## PtRb<sub>2</sub> in No. 225
HSE06 results
energy of formation: 0.01 eV/atom

## BeMgS<sub>4</sub>Zn<sub>2</sub> in No. 111
r2SCAN results
energy of formation: -1.19 eV/atom

## AgAlC<sub>2</sub>V<sub>4</sub> in No. 187
MS2 results
remark: doubtful: it includes the strain energy of another functional's geometry
energy of formation: -0.36 eV/atom

## As<sub>4</sub>Si<sub>3</sub> in No. 215
HSE06 results
remark: doubtful: it includes the strain energy of another functional's geometry
energy of formation: -0.06 eV/atom

## LaCu4In2 in I4/mmm
PET-MAD-S 1.6 (machine-learned potential) results
energy of formation: -0.22 eV/atom

## GeSi7 in Cmm2
SCAN+rVV10 results
energy of formation: 0.12 eV/atom

## CuInNi<sub>2</sub> in No. 123
HSE06 results
remark: doubtful: it includes the strain energy of another functional's geometry
energy of formation: -0.09 eV/atom

## CuSTl in No. 129
rVV10 results
energy of formation: -0.30 eV/atom
measured: formation enthalpy -88.31 kJ/mol, or -0.3051 eV/atom (298 K, EMF of cells with a Cu+ solid electrolyte)